Calculated properties

## NaLuTiO<sub>4</sub> (P4/nmm)
HSE06 results
calculated min. direct gap: 4.03 eV
theoretical density: 6.06 g/cc
formation energy with respect to competing phases: 65 meV per atom

## As<sub>2</sub>Te<sub>3</sub> (P2<sub>1</sub>/c)
r2SCAN+rVV10 results
theoretical density: 5.73 g/cc
formation energy with respect to competing phases: 23 meV per atom
cohesive energy (E<sub>coh</sub>): 2.71 eV per atom
expt.: density 6.1 g/cm³; As2Te3 (C2/m): cohesive energy 2.64 eV per atom (heats of formation)

## RaOs2O6 (Amm2)
r²SCAN results
heat of formation: -1.60 eV per atom

## Ca<sub>2</sub>HgO<sub>3</sub> (Amm2)
r²SCAN results
theoretical density: 5.97 g/cc
formation energy with respect to competing phases: 42 meV per atom
cohesive energy (E<sub>coh</sub>): 4.50 eV per atom

## K<sub>2</sub>HgPb<sub>4</sub> (I-42m)
r2SCAN+rVV10 results
V/N: 38.3 Å^3/atom

## paraelectric Sn<sub>2</sub>P<sub>2</sub>S<sub>6</sub>
r2SCAN+rVV10 results
V/N: 23.0 Å^3/atom
expt.: volume 22.66 Å³/atom (diffraction)

## EuSi<sub>2</sub>O<sub>2</sub>N<sub>2</sub> (Cmc2<sub>1</sub>)
r2SCAN+U, with Eu²⁺ and U = 5 eV results
energy gap E<sub>g</sub> including the 4f states at the r2SCAN+U level: 2.21 eV

## Rb2ScTiCl6 (P-3m1)
r2SCAN+U results
net magnetization: 0.00 μB per atom

## Hf<sub>2</sub>GeO<sub>6</sub> (I4<sub>1</sub>/a)
HSE06 results
net magnetization: 0.00 μB per atom

## Sr2CrRuO6 (R-3, no. 148), double counting: following, kelvin: 600
PBEsol+DMFT at 600 K results
magnetic-ion character at the poorer band edge in DMFT, set to 0 if gapless or if a wide band determines the gap: 33 %

## SrCa2PN (Pnma)
HSE06 results
calculated min. direct gap: 1.82 eV

## KCrMoF7 (Cm)
r²SCAN results
μ_0M (r2SCAN): 0.00 T

## C15 ZrFe<sub>2</sub>
GGA-PBE results
heat of formation: -0.30 eV per atom
expt.: formation enthalpy -75 kJ/mol (give or take 0.021, at 298 K, from a review of thermodynamic studies)

## Pd<sub>2</sub>Au<sub>2</sub>PbSb<sub>3</sub> (Imm2)
r²SCAN results
net magnetization: 0.00 μB per atom

## GeAs (Cm)
r2SCAN+D4 results
heat of formation: 0.04 eV per atom

## Zr8CuCd (P4/mmm)
r2SCAN+rVV10 results
heat of formation: -0.05 eV per atom